Calculations on trirutile-type nickel tantalate with r2SCAN+U yield a largest atomic moment of 1.71 μB, a magnetisation of 0.00 T and a lead of parallel spins over the best other order of -4 meV per magnetic atom. Experimentally, NiTa2O6 (P42/mnm) has an ordered moment of 1.6 μB (for Ni, 1.5 K, neutron powder diffraction).